Computed values

DFT (PBEsol) run on GaAlIn3ScN6 (space group No. 8) finished: mean electron mass = 0.15 electron masses
vdW-DF-cx run on B1 TaC (110) surface, film 6.3 angstroms in thickness finished: work function = 4.12 eV [expt.: TaC (Fm-3m): work function = 4.38 eV]
DFT (PBE) run on CdSrF4 (space group No. 166), sulfur-on-fluorine substitution (S_F) (4-fold site), on 1 of 16 sublattice sites finished: net spin moment of the cell = 1 μB, largest spin moment on one atom = 0.917 μB
DFT-LDA run on MgPbSSe (space group R3m) finished: shear modulus (Hill average) = 35.51 GPa, Young's modulus (Hill average) = 90.40 GPa, elastic constant C11 = 106.4 GPa, elastic constant C12 = 40.41 GPa
DFT (PBEsol) run on tetragonal Fe2B (space group I4/mcm), (101) surface, 6.4 Å film finished: net moment = 1.36 μB per atom
PBE+D3(BJ) run on Pt2TiS2Se4 (space group No. 8) finished: energy of formation = -0.63 eV per atom
DFT (PBE) run on PtYSb (space group No. 216), lead-on-antimony substitution (Pb_Sb), on 1 of 8 sublattice sites finished: substitution energy = 1.05 eV
HSE06@PBE run on γ-TeO2 (space group P212121) finished: computed smallest direct gap = 4.359 eV [expt.: TeO2 (alpha-TeO2 (paratellurite), P41212): smallest direct gap = 3.79 eV (powder, diffuse reflectance spectroscopy)]
HSE06 hybrid DFT run on SnHfS3Se, 2D slab (remark: doubtful) finished: electron affinity = 5.99 eV
revPBE+D3(BJ) run on Al2NP (11-20) surface (space group No. 156), film 10.5 angstroms in thickness finished: computed smallest direct gap = 1.022 eV
rVV10 run on AlBN2 (space group No. 187) (remark: doubtful: the cell and its end members may not have kept one structure) finished: energy of mixing from BN and AlN in the P-6m2 structure = 673.6 meV/atom
r2SCAN meta-GGA run on BaPd2SbBi (space group Pmm2), (010) surface, 7.3 Å film finished: work function = 3.73 eV
PBE+D3(BJ) run on ordered In0.5Ga0.5Se (space group No. 164) finished: mean electron mass = 0.08 electron masses
WC run on AlYO3 (space group No. 155), calcium-on-yttrium substitution (Ca_Y), on 1 of 8 sublattice sites finished: net spin moment of the cell = 0.999 μB, largest spin moment on one atom = 0.064 μB
HSEsol run on GeAsSe, 2D slab finished: electron affinity = 3.53 eV
DFT (PBEsol) run on ordered Sn0.5Ge1.5SiN4 (space group No. 6), neutral nitrogen vacancy (V_N) (site 1 of 8), 28-atom supercell (remark: doubtful) finished: net spin moment of the cell = 0.224 μB, largest spin moment on one atom = 0.021 μB
DFT (PBE) run on GaBP2 (space group P3m1), Zn substituting for Ga, 1 in 9 (remark: doubtful: it includes the strain energy of another functional's geometry) finished: substitution energy = 0.23 eV
HSE06 hybrid DFT run on ordered AlP0.25As0.25Sb0.5 (space group No. 160), neutral arsenic vacancy (V_As), 32-atom supercell finished: computed gap between filled and empty levels = 0.000 eV
r2SCAN meta-GGA run on Na2H6SeSO10 (space group No. 1) finished: mean electron mass = 0.80 electron masses
RPBE run on TlNiFeTeS (space group No. 20) (remark: not the ground state) finished: net moment = 0.43 μB per atom
DFT (PBEsol) run on ScMgSe2I (space group No. 119) finished: elastic constant C13 = 40.76 GPa, elastic constant C33 = 90.20 GPa, elastic constant C44 = 10.36 GPa, Poisson's ratio (Hill average) = 0.370, longitudinal speed of sound in a polycrystal = 3.857 km/s, transverse speed of sound in a polycrystal = 1.751 km/s
DFT (PBEsol) run on CdHf (110) surface (space group No. 129), film 8.6 angstroms in thickness finished: surface energy = 1.58 J/m²
PET-OMat-S (machine-learned potential) run on NiAu (space group P4/mmm), (110) surface, 6.3 Å film finished: surface energy = 1.40 J/m²
r2SCAN meta-GGA run on LuSi2NbO8 (space group No. 119) finished: bulk modulus = 221 GPa